Calculated properties

HSE06+D3 predicts that MgTe2O5 [Pbcn] has a clamped-ion dielectric permittivity ε(∞) of 4.02.
Experimentally, WOCl4 (I4) has a volume of 23.94 Å³/atom (diffraction). HSE06 predicts that WOCl₄ [I4, no. 79] has an average volume per atom of 30.5 Å³ per atom.
As measured, NbLiO3 (R3c) has a refractive index of 2.29 (at 633 nm, zero field) and a size of the birefringence of 0.0919 (single crystal, at 600 nm). r²SCANh predicts that ferroelectric NbLiO₃ [R3c, no. 161] (remark: of the electrons alone, at long wavelengths) has a refractive index n of 2.15 and an optical anisotropy Δn of 0.0614.
Experimentally, PdLu (Pm-3m) has a volume of 19.91 Å³/atom (diffraction). PBE0 gives CsCl-type PdLu an average volume per atom of 20.4 Å³ per atom.
PBE+D3 predicts that Y-124 (Cu₄YBa₂O₈) has a spin magnetic moment μ_S on the copper atom of 0.00 Bohr magnetons.
r²SCAN+D3 gives PbFeO(BO3) [Pnma] (remark: in its own antiferromagnetic order) a net magnetic moment μ of 0.00 μB per atom.
Experimentally, Ga2Se3 (Cc) has a band gap of 2.28 eV (optical absorption edge). RPBE gives beta-Ga2Se3 [Cc] a calculated minimum direct band gap of 1.09 eV.
Experiment gives MoN (P63mc) a band gap of 0 eV (a metal, no gap). LDA predicts that δ-MoN [P63mc] has a calculated band gap E_g of 0.00 eV.
vdW-DF2 gives Ca2Fe2O5 [Pnma] a bulk modulus of 114 GPa.
In the lab, Ta4AlC3 (P63/mmc) shows a bulk modulus of 261 GPa (high-pressure X-ray diffraction). RPBE predicts that Ta4AlC3 [P63/mmc] has a bulk modulus of 227 GPa.
r2SCAN gives gamma-Ge3N4 [Fd-3m] an average volume per atom of 9.9 Å³ per atom.
In experiments on Mg2Ge (Fm-3m), the smallest direct gap is 1.64 eV (antifluorite, E0 transition at k = 0, tentative assignment, electroreflectance). vdW-DF2 predicts that antifluorite Mg₂Ge [Fm-3m, no. 225] has a calculated minimum direct band gap of 0.74 eV.
BLYP gives AgYbGe [P-62m, no. 189] a ΔH_f of -0.44 eV/atom.
HSEsol predicts that monazite CePO₄ has a calculated minimum direct band gap of 4.47 eV.
In experiments on Ga4Pb4GeS12 (P-421c), the band gap is 2.35 eV (optical spectrum). B3LYP gives Ga₄Pb₄GeS₁₂ [P-42₁c, no. 114] a calculated band gap E_g of 3.68 eV.
In the lab, GaCl3 (C2/m) shows a formation enthalpy of -525 kJ/mol, or -1.36 eV/atom (298 K, thermochemical tables). MS2 predicts that GaCl₃ [C2/m, no. 12] has a ΔH_f of -1.17 eV/atom.
In the lab, Tm2ZnS4 (Pnma) shows a volume of 23.21 Å³/atom (diffraction). revPBE+D3 gives Tm2ZnS4 [Pnma] an average volume per atom of 22.5 Å³ per atom.
In the lab, IrBaO3 (Pm-3m) shows a = 4.101 Å (diffraction). optB86b-vdW gives IrBaO₃ [Pm-3m, no. 221] a lattice parameter a of 4.032 Å.
Measurements on MgTa2O6 (P42/mnm) find a = 4.713, c = 9.187 Å (trirutile). PBEsol predicts that MgTa2O6 [P42/mnm] has a lattice parameter a of 4.727 Å and a c-axis lattice parameter of 9.176 Å.
In the lab, SnNb2C (P63/mmc) shows a Young's modulus of 216 GPa (211 MAX phase). PBE gives SnNb₂C MAX phase [P6₃/mmc, no. 194] a shear modulus (isotropic average) of 81.4 GPa, an orientation-averaged Young's modulus of 209 GPa, a polycrystalline Poisson's ratio ν of 0.285, an elastic stiffness coefficient c11 of 258 GPa, an elastic stiffness coefficient c12 of 98.3 GPa and an elastic stiffness coefficient c13 of 123 GPa.
In the lab, VYbO4 (I41/amd) shows a volume of 12.87 Å³/atom (diffraction). LDA gives VYbO₄ [I4₁/amd, no. 141] an average volume per atom of 12.4 Å³ per atom.
Experimentally, MoO3 (Pnma) has a = 13.856, b = 3.698, c = 3.962 Å (diffraction, on the paper's own axes). PBE+D3 predicts that α-MoO3 [Pnma] (remark: D3 may have made this false) has a lattice parameter a of 14.503 Å, a unit-cell parameter b of 3.674 Å and a c-axis lattice parameter of 3.919 Å.
In experiments on SrSO4 (Pnma), the formation enthalpy is -1450 kJ/mol (at 298 K). rev-vdW-DF2 predicts that barite-type SrSO₄ has a ΔH_f of -2.34 eV/atom.
LDA gives pyrite-type OsTe₂ a ΔH_f of -0.11 eV/atom.